DFT results

| Compound | Space group | System | observed | Method | Remark | Theoretical minimum vertical band gap [eV] |
|---|---|---|---|---|---|---|
| Mg2Pb2SeTe3 | P-4m2, #115 | - | - | HSE06 | - | 1.836 |
| Al2As5B2In | R3m, #160 | - | - | HSE06 | - | 0.154 |
| AlAsIn2Sb2 | P3m1, #156 | - | - | LC-ωPBE | - | 4.614 |
| AsB3PSb | P3m1, #156 | at 4 GPa | - | evGW@r²SCAN | - | 2.527 |
| In4AlSb5 | I-4m2 | - | - | HISS | - | 1.070 |
| BaO | P63/mmc | at 6 GPa | BaO (NaCl type, Fm-3m) at ambient pressure: smallest direct gap = 3.98 eV (single crystal, 2 K, direct gap at X point) | M08-HX | - | 4.997 |
| GeINaO6 | P312, #149 | - | - | LAK | - | 3.697 |
| Pb3Sn2Te6Zn | Amm2, #38 | - | - | HSE06 | doubtful: the gap is so narrow that the bands may be crossed or inverted | 0.782 |
| half-Heusler BiCoHf | - | - | - | sX-LDA | - | 1.713 |
| orthorhombic barium difluoride | Pnma, #62 | - | BaF2 (Fm-3m): smallest direct gap = 11.0 eV (far-UV reflectance) | AK13 | - | 8.752 |
| NaS2TlZn | C2/m, #12 | on the lattice of NaTlCdS2 | - | GW (G₀W₀@HSE06) | - | 2.580 |
| Bi3BrO4 | P4/mmm, #123 | - | - | AM05 | - | 1.643 |